formula; space group; case; theory; result; measured
Sr7Mn2O10; R-3m; -; DFT-r2SCAN; "maximum magnetic moment on an individual atom 3.03 μB; net magnetization 0.00 T"; -
Sr3Sc2O5Cl2; I4/mmm; -; r2SCAN+rVV10; calculated direct band gap 4.86 eV; -
monoclinic Cd₃K₅O₈Rb₅; Cm; -; DD-r2SCANH with spin-orbit coupling; calculated bandgap 3.55 eV; -
cubic Ba₂InO₆Sb; Fm3̄m; -; derived from G0W0 from HSE06; G0W0 correction to the HSE06 band gap 0.95 eV; -
NaCu2InI6; Cm; -; r2SCAN+rVV10; "ρ_calc 5.20 g cm⁻³; energy relative to the most stable decomposition products 48 meV atom⁻¹; cohesive energy Ec 2.63 eV/atom"; -
hexagonal FeN; P6₃mc; -; DFT-r2SCAN; atomic volume 11.1 Å³/atom; FeN (F-43m): volume 9.99 Å³/atom (diffraction)
ScMnB4; P6/mmm; -; DFT-r2SCAN; E_f -0.64 eV/atom; -
tetragonal Ni₄Si₇Zr₄; I4/mmm; -; DFT-r2SCAN; "ρ_calc 6.20 g cm⁻³; energy relative to the most stable decomposition products 33 meV atom⁻¹; cohesive energy Ec 5.73 eV/atom; density of states at the Fermi energy 0.43 per eV per atom"; -
cubic GaGeLi; F4̄3m; -; DFT-PBE; atomic volume 18.3 Å³/atom; GaGeLi (P63mc): volume 17.07 Å³/atom (diffraction)
wurtz-kesterite Ag₂S₄SiZn; -; -; DFT-r2SCAN; E_f -0.61 eV/atom; -
tetragonal B₂Mn₂Y; I4/mmm; -; DFT-r2SCAN; E_f -0.38 eV/atom; -
Pb(BF4)2; C2/m; -; DFT-HSE06; magnetization M 0.00 μ_B/atom; -
hexagonal Fe₃Th₇; P6₃mc; -; DFT-r2SCAN; atomic volume 25.3 Å³/atom; -
triclinic AgCl₄Co; P1̄; -; r2SCAN+rVV10; magnetization M 0.00 μ_B/atom; -
rhombohedral BiNaSe₂; R3̄m; -; DFT-PBE; E_f -0.74 eV/atom; -
Ca2MgP2; Pnma; gap: HSE06, wavelength: 589, thickness: 500; r2SCAN with independent particles and HSE06's gap; independent-particle electronic dielectric constant 7.10; -